DFT results

compound & symmetry & case & experiment & theory & remark & maximum zone-center phonon frequency (no LO-TO splitting) [1/cm] \\
\hline
Cd3Zn3S5Se & P3m1 & - & - & Stillinger-Weber (force field) & without LO-TO splitting & 447 \\
Sr2FePtO6 & P4/mmm, #123 & - & - & PET-OMat-S (machine-learned potential) & without LO-TO splitting & 628 \\
PtPd2NiSi4 & Pm, #6 & - & - & PET-OMat-S (machine-learned potential) & without LO-TO splitting & 405 \\
Ti4NbN5 & I4/m, #87 & - & - & GFN1-xTB (tight binding) & without LO-TO splitting & 480 \\
chalcopyrite copper gallium diselenide & - & 6 GPa & CuGaSe2 (chalcopyrite, I-42d) at ambient pressure: highest zone-centre phonon 273 cm⁻¹ (single crystal, E mode, Raman) & revPBE+D3(BJ) & without LO-TO splitting & 280 \\
ZrNbN2 & P-6m2, #187 & +3% [11-20] uniaxial strain & - & DFT (PBE) & without LO-TO splitting & 620 \\
ordered MoSSe0.5Te0.5 & P3m1, #156 & -1% [0001] uniaxial strain & - & PBE+D3(BJ) & without LO-TO splitting & 444 \\
InSnTe2 & P4/mmm, #123 & - & - & PET-OMat-S (machine-learned potential) & without LO-TO splitting & 85 \\
Cd2PI & R3m & -1.5% biaxial strain in the (0001) plane & - & PBE+D3(BJ) & without LO-TO splitting & 319 \\
BaCuSF & P4/nmm & - & - & PET-MAD-S 1.6 (machine-learned potential) & without LO-TO splitting & 294 \\
carbon & Fmmm, #69 & - & C (Fmmm): highest zone-centre phonon 1584 cm⁻¹ (nanostructure, Raman) & rev-vdW-DF2 & without LO-TO splitting & 1557 \\
Bi2Se2Te & - & sheet, -1% biaxial strain in its plane & - & DFT (PBE) & without LO-TO splitting & 169 \\